DFT results

According to r2SCAN+U, ordered Cs$_{0.5}$Rb$_{0.5}$VF$_{3}$ in Fm$\bar{3}$m has a magnetization M of 0.00 μB per atom.
At the PBE level, KNO3 in R3m shows a formation enthalpy of -1.01 eV atom⁻¹. Measurements on KNO3 (niter, Pnma) find a formation enthalpy of -494.5 kJ/mol (298 K).
According to r2SCAN+U, ordered W$_{0.5}$Mo$_{0.5}$F$_{3}$ in Fm$\bar{3}$m has a formation enthalpy of -2.62 eV atom⁻¹.
According to r2SCAN, BeO$_{6}$P$_{2}$ in P6$_{1}$ has a high-frequency dielectric constant ε$_{∞}$ (r2SCAN) of 1.96.
At the r2SCAN level, B$_{2}$CaLi$_{4}$O$_{6}$ in Pnnm shows a formation enthalpy of -2.63 eV atom⁻¹.
At the r2SCAN level, V3TcB4 in Pmm2 shows a volumetric mass density of 6.67 g/cm3, an energy above the lowest-energy combination of other phases of -6 meV per atom, a cohesive energy of 6.43 eV atom⁻¹ and a Fermi-level density of states of 0.44 per eV per atom.
According to r2SCAN, EuNbO4 in P2/c has a formation enthalpy of -3.15 eV atom⁻¹.
At the r2SCAN level, NbOs in Pm$\bar{3}$m shows a mean atomic volume of 16.0 A^3/atom.
At the PBE level, CSi$_{3}$Zr$_{5}$ in P6$_{3}$/mcm shows a magnetization M of 0.00 μB per atom.
According to r2SCAN, Ir$_{4}$Ni in I4/m has a formation enthalpy of 0.01 eV atom⁻¹.
At the r2SCAN+rVV10 level, CsHgP in P6$_{3}$/mmc shows a mean atomic volume of 31.8 A^3/atom.
According to r2SCAN, GaGeMo in P3$_{2}$12 has a shear modulus of 119.8 GPa and a Young's modulus of elasticity of 293 GPa.
According to r2SCAN, ordered RhIn$_{0.5}$Al$_{0.5}$ in Fm$\bar{3}$m has a magnetization M of 0.00 μB per atom.
According to r2SCAN+rVV10, Ba$_{2}$NaSb in Fm$\bar{3}$m has a mean atomic volume of 38.3 A^3/atom.
At the r2SCAN level, NiO$_{6}$ReY$_{2}$ in P2$_{1}$/c shows a highest magnetic moment on any atom of 1.56 Bohr magnetons, a spontaneous magnetization of 0.10 T and a FM stabilisation energy against the most favourable competing order of -107 meV per magnetic atom.
At the r2SCAN+D4 level, C$_{6}$Cl$_{6}$O$_{2}$ in P2$_{1}$/c shows a magnetization M of 0.00 μB per atom.
At the HSE06 level, LiMgNaSn in F$\bar{4}$3m shows a calculated minimum vertical gap between the valence and conduction bands of 1.33 eV.
At the r2SCAN level, GaIr$_{4}$Mn$_{2}$Zn in R$\bar{3}$m shows a magnetization μ_0M (r2SCAN) of 0.00 T.
At the r2SCAN level, Ca$_{5}$Fe$_{3}$O$_{12}$ in P1 (remark: the magnetic order is undecided) shows a highest magnetic moment on any atom of 2.87 Bohr magnetons, a spontaneous magnetization of 0.00 T, a spin polarization ratio at the Fermi energy (absolute value) of 0.0 % and a FM stabilisation energy against the most favourable competing order of 0.0 meV per magnetic atom.
At the PBE level, HfN$_{4}$Si$_{2}$ in I$\bar{4}$ shows a mean atomic volume of 12.1 A^3/atom.
At the DD-r2SCANH with spin-orbit coupling level, NaSbTe$_{2}$ in P6$_{3}$mc shows a calculated E$_{gap}$ of 0.98 eV. In experiments on NaSbTe2 (alloy, Fm-3m), the band gap is 0.47 eV.
At the r2SCAN level, BaCu$_{2}$P$_{2}$Sc in P$\bar{3}$m1 shows a magnetization M of 0.00 μB per atom.
According to r2SCAN, Lu2IrAl3 in P63/mmc has a calculated E$_{gap}$ of 0.00 eV.
At the r2SCAN level, BeCuInS$_{3}$ in Cc shows a formation enthalpy of -0.80 eV atom⁻¹.